Nb₄Ta₂C₃N₃ in P3m1, trigonal was studied in PBE, where its volume equals 10.9 Å³ per atom.

Within SCAN, the tungsten vanadium nitride WVN₂ in Pmm2, orthorhombic is found to have a volume of 9.3 Å³ per atom.

Within SevenNet-0 (machine-learned potential), NbW₃S₄Te₄ in P3m1, trigonal (remark: doubtful: it includes the strain energy of another functional's geometry) is found to have a formation energy of -0.51 eV per atom.

ordered Sb₂Se₁.₅Te₁.₅ in Pmn2₁, orthorhombic (+0.5% biaxial strain parallel to (010)) was studied in PBE+D3(BJ), where its electron effective mass equals 0.11 electron masses.

When Al5C3N (P63mc) is measured, the highest zone-centre phonon is 855 cm⁻¹ (powder, Raman backscattering). Al₅C₃N in P6₃/mmc, hexagonal was studied in PBEsol (remark: without LO-TO splitting), where its highest zone-center phonon equals 833 cm⁻¹.

Within PBE, Rh₃Fe₃AsP₂ in Pm, monoclinic (under uniaxial strain of +2.25% in the [010] direction) is found to have a lattice constant a of 6.036 Å, a lattice constant b of 3.625 Å, a lattice constant c of 6.050 Å, a density of 8.640 g/cm³, a mean distance to the nearest neighbour of 2.321 Å and a shortest distance from As to its first shell of neighbours of 2.289 Å.

In the lab, ZnSiO3 (phase not stated) shows a formation enthalpy of -1260 kJ/mol (298 K). Within vdW-DF, zinc metasilicate (ZnSiO₃) in C2/m, monoclinic (remark: doubtful: it includes the strain energy of another functional's geometry) is found to have a formation energy of -2.20 eV per atom.

AlPb2TaO6 in Amm2 was studied in SevenNet-l3i5 (machine-learned potential), where its lowest optical phonon at the zone centre (negative if imaginary) equals 20.34 cm⁻¹.

In experiments on SnSe2 (P-3m1) at ambient pressure, c = 6.14 Å (powder, X-ray diffraction). Within PBE+D3(BJ), 1T-tin(IV) selenide (P = 4 GPa) (remark: doubtful) is found to have a lattice constant c of 5.615 Å.

Within HSE06@PBE, InAlAs2 in P3m1 (+2.4% uniaxial strain along [0001]) is found to have a computed band gap of 0.93 eV.

Within LAK, ordered WS₁.₂₅Se₀.₇₅ in Cm, monoclinic (Cm atomic arrangement with 45% mixed pairs) is found to have a computed band gap of 1.06 eV.

Mn₂BiSbO₆ in R3, rhombohedral was studied in PBEsol, where its largest spin moment on one atom equals 3.665 μB.